Computed values

HSE06 gives Pt7Co (Fm-3m) (remark: doubtful) a shear modulus (Hill average) of 100.1 GPa, a Young's modulus (Hill average) of 265.7 GPa, an elastic constant C11 of 349.5 GPa, an elastic constant C12 of 208.6 GPa, an elastic constant C44 of 126.7 GPa and a Poisson's ratio (Hill average) of 0.327. PBEsol predicts that VSn (P2$_{1}$3, cubic) has a bulk modulus of 135 GPa. rev-vdW-DF2 predicts that V$_{2}$SSe$_{3}$ (Pmn2$_{1}$, orthorhombic) (+3% equibiaxial strain in (001), other strain components zero) (remark: doubtful: the average over energy may be far from the value at the Fermi level itself, and can even change the other way) has a density of states within about 0.4 eV of the Fermi level of 0.696 states/eV per atom. PBEsol predicts that rutile magnesium difluoride (P4$_{2}$/mnm, tetragonal) has a volume of 11 Å³ per atom. As measured, it has a volume of 10.88 Å³/atom (diffraction). PBEsol+SOC gives Cs3FeO4 (I4/mmm) a net magnetic moment of 0.6 μB per atom. rev-vdW-DF2 gives LuInS3 (Cmc21) a volume of 25 Å³ per atom. SevenNet-0 (machine-learned potential) gives UAu$_{2}$ (Cmcm, orthorhombic) (remark: doubtful: it relaxed to a cell whose proportions differ from the given one's by over 8%) a volume of 22 Å³ per atom. Experiment gives UAu2 (P-3m1) a volume of 20.30 Å³/atom (diffraction). r²SCAN+D3(BJ) gives C$_{5}$H$_{5}$BO$_{4}$ (P2$_{1}$/c, monoclinic) (-1.2% biaxial strain parallel to (001)) a volume of 9 Å³ per atom. When unstrained C5H5BO4 (P21/c) is measured, the volume is 10.04 Å³/atom (100 K, diffraction). MS-B86bl gives CoIn$_{8}$ (P-62m, hexagonal) (remark: doubtful: it includes the strain energy of another functional's geometry) a formation energy of 0.0 eV per atom. HSE06 gives Co$_{4}$PdFe (Pmm2, orthorhombic) a net magnetic moment of 1.9 μB per atom. r2SCAN gives Ag2FeSnS4 (Fmm2) (-1% biaxial strain in the (001) plane) a net magnetic moment of 0.0 μB per atom. PBEsol gives Zn$_{5}$CrNi$_{2}$O$_{8}$ (P4/mmm, tetragonal) a net magnetic moment of 0.4 μB per atom.